First-principles data

Formula & Symmetry & System & measured & Method & Result \\
\hline
rutile TiO2 & P42/mnm & +4.5% uniaxial strain along [110] & unstrained TiO2 (P42/mnm): volume = 10.39 Å³/atom (diffraction) & MACE-MPA-0 (machine-learned potential) & volume 11.1 Å³/atom \\
orthorhombic tridymite (silica) & C222$_{1}$ & - & SiO2 (P42/mnm): optical gap = 8.75 eV (single crystal, 290 K, optical absorption threshold) & HSE06@PBE & theoretical smallest direct gap 7.360 eV \\